With HSE06, we obtain for tetragonal Ga5AgMg4 (space group P4/mmm, no. 123) a theoretical band gap of 0.00 eV.
With HSE06, we obtain for the (010) surface of monoclinic SnPb3Se2Te2 (space group Cm, no. 8) (slab thickness = 11.0 Å) an ionization potential of 4.73 eV.
With rVV10, we obtain for P incorporated on the As sublattice (P_{As}) (3-fold site) in rhombohedral As3Se2 (space group R-3m, no. 166) (substituted fraction x = 1/21) a near-Fermi-level density of states (DOS, window half-width ≈ 0.4 eV) of 0.486 states/eV per atom.
With r²SCAN, we obtain for the (010) surface of monoclinic Hg3S2Se (space group Cc, no. 9) (slab thickness = 6.3 Å) a surface formation energy of 0.25 J m⁻².
Calculations on W incorporated on the Ti sublattice (W_{Ti}) in monoclinic Au4Pd2Ti (space group C2/m, no. 12) (substituted fraction x = 1/4) with MS-PBEl (remark: doubtful: it includes the strain energy of another functional's geometry) yield a substitution energy of 2.70 eV.
With HSE06, we obtain for a neutral Al-on-Sc antisite defect (Al_{Sc}) (site 1 of 4) in tetragonal Al2ZrSc9 (space group P4/mmm, no. 123) (24-atom supercell, referenced to the pure elements) (remark: doubtful: it includes the strain energy of another functional's geometry) a defect formation energy of -0.74 eV.
Calculations on Zn incorporated on the Al sublattice (Zn_{Al}) (next to 4 Al, 2 Nb and 6 Ti) in orthorhombic Al3NbTi2 (space group Cmmm, no. 65) (substituted fraction x = 1/18) with r²SCAN yield a near-Fermi-level density of states (DOS, window half-width ≈ 0.4 eV) of 0.640 states/eV per atom.
Calculations on the (100) surface of tetragonal RhCuSrSb2 (space group P4/nmm, no. 129) (slab thickness = 6.8 Å) with WC yield an E_vac − EF of 3.55 eV.
With HSE06, we obtain for a neutral La interstitial (La_{i}) in tetragonal RhRu3La2Ge4 (space group P-4m2, no. 115) (30-atom supercell) a near-Fermi-level density of states (DOS, window half-width ≈ 0.4 eV) of 0.309 states/eV per atom.
Calculations on Ni incorporated on the Pt sublattice (Ni_{Pt}) in rhombohedral PtCoGe4 (space group R-3m, no. 166) (substituted fraction x = 1/4) with GGA-PBEsol yield a substitution energy of 0.47 eV.
Calculations on hexagonal CdPdCe (space group P-62m, no. 189) with MS-B86bl yield a net spin moment of 0.31 Bohr magnetons per atom.
With HISS, we obtain for Fe4Co6Ni5Pd (space group P1) a net spin moment of 1.76 Bohr magnetons per atom.
With HSE03, we obtain for the (100) surface of monoclinic IrTi4Zr (space group C2/m, no. 12) (slab thickness = 8.1 Å) (remark: doubtful: it includes the strain energy of another functional's geometry) a surface formation energy of 2.40 J m⁻².
With HSEsol+SOC, we obtain for the (101) surface of tetragonal RhIrTi4 (space group P4/mmm, no. 123) (slab thickness = 5.8 Å) a theoretical band gap of 0.00 eV.
With r²SCAN, we obtain for a neutral Sr vacancy defect (v_{Sr}) (site 2 of 2) in tetragonal CaSr4Te5 (space group I4/mmm, no. 139) (30-atom supercell) (remark: doubtful: the moment doesn't fit the electron count, so bands are partly filled on this k-mesh) a cell spin magnetic moment of 1.534 μ_B and a maximum local spin moment of 0.595 μ_B.
With HSE06, we obtain for Zr substituting for Ti in Hf2TiGeO8 (space group Pmmm) (1 in 4) a substitution energy of -0.97 eV.
Calculations on a neutral Cu vacancy defect (v_{Cu}) in cubic Cu4AuRh (space group F-43m, no. 216) (24-atom supercell) with OFR2 yield a near-Fermi-level density of states (DOS, window half-width ≈ 0.4 eV) of 0.495 states/eV per atom.
As measured, HfB2 (P6/mmm) has a work function of 3.6 eV (298 K). Calculations on the (10-11) surface of AlB2-type hafnium diboride (space group P6/mmm, no. 191) (slab thickness = 6.4 Å) with HSE06 yield an E_vac − EF of 4.15 eV.
With HSE06, we obtain for a neutral Te vacancy defect (v_{Te}) (site 2 of 3) in orthorhombic Pb8Se3Te5 (space group Pmm2, no. 25) (32-atom supercell) a theoretical max. energy gap near EF of 0.326 eV and a theoretical gap between the highest occupied and lowest unoccupied levels of 0.212 eV.
Calculations on a neutral Sb vacancy defect (v_{Sb}) (site 3 of 7) in monoclinic Ga4In4PSb7 (space group Pm, no. 6) (32-atom supercell, referenced to the pure elements) with r²SCAN+rVV10 (remark: doubtful: it includes the strain energy of another functional's geometry) yield a defect formation energy of 2.46 eV.
Calculations on a neutral La-on-Cu antisite (site 1 of 2) in La2Cu3Ga (space group Fmmm) (36-atom cell, from the pure elements) with HSE06 (remark: doubtful: it includes the strain energy of another functional's geometry) yield a defect formation energy of 0.80 eV.
With r²SCAN, we obtain for Lu5ScAl2N (space group I4mm) an average volume per atom of 21.7 A^3/atom.
With MS-PBEl, we obtain for tetragonal BiLaBa (space group I4/mmm, no. 139) (remark: doubtful: it includes the strain energy of another functional's geometry) a formation energy per atom of -0.82 eV per atom.
With HLE17, we obtain for the (11-20) surface of rhombohedral BiInSe2 (space group R3m, no. 160) (slab thickness = 4.2 Å) an EA of 3.83 eV.
With HSE06, we obtain for a neutral Ga vacancy defect (v_{Ga}) in orthorhombic AlGaNAs (space group P2221, no. 17) (32-atom supercell, referenced to the pure elements) (remark: doubtful: it includes the strain energy of another functional's geometry) a defect formation energy of 1.36 eV.
Measurements on Ni4Mo (I4/m) find a volume of 11.66 Å³/atom (diffraction). Calculations on D1a Ni4Mo with MACE-MPA-0 (machine-learned potential) yield an average volume per atom of 11.8 A^3/atom.
Calculations on the (110) surface of InGa2Al2N5 (space group I4mm) (6.4 Å film) with HSE06 yield an ionization potential of 4.84 eV.
With GGA-PBEsol, we obtain for the (11-20) surface of rhombohedral ZnHg2MgS4 (space group R3m, no. 160) (slab thickness = 6.0 Å) a theoretical smallest valence-to-conduction band gap at the same k-point of 1.680 eV.
Calculations on the (001) surface of TiCu4 (space group Pnma) (6.4 Å film) with GGA-PBEsol yield a near-Fermi-level density of states (DOS, window half-width ≈ 0.2 eV) of 0.539 states/eV per atom.
When undoped MgTiO3 (geikielite, R-3) is measured, the band gap is 3.7 eV. With sX-LDA, we obtain for Fe substituting for Mg in geikielite (MgTiO3) (space group R-3) (1 in 8) a theoretical max. energy gap near EF of 3.122 eV, a theoretical gap between the highest occupied and lowest unoccupied levels of 1.742 eV, a cell spin magnetic moment of 4 μ_B and a maximum local spin moment of 3.805 μ_B.
With TASK, we obtain for S incorporated on the I sublattice (S_{I}) (2-fold site) in a sheet of PdTeI2 (with 6.25% sulfur) a theoretical max. energy gap near EF of 0.667 eV and a theoretical gap between the highest occupied and lowest unoccupied levels of 0.000 eV.
With HSE06, we obtain for the (100) surface of tetragonal VNa2KO4 (space group I-42m, no. 121) (slab thickness = 8.6 Å) a mean nearest-neighbor separation of 1.963 Å, a slab thickness d between the centres of the outermost atoms of 7.594 Å and a shortest interatomic distance of 1.681 Å.